crystal  space group  system  theory  V/N [Å3/atom]  measured
HfTi4Se10  P-3m1  -  DFT-LDA  20.4  -
BC2N  P2221  -  MS2  5.8  -
TiTaAlC  P$\bar{6}$m2  -  r2SCAN meta-GGA  14.1  -
NbRh  Pmma  [010] axis strained uniaxially by +2%  r2SCAN meta-GGA  15.8  unstrained NbRh (Pmma): volume = 15.25 Å³/atom (diffraction)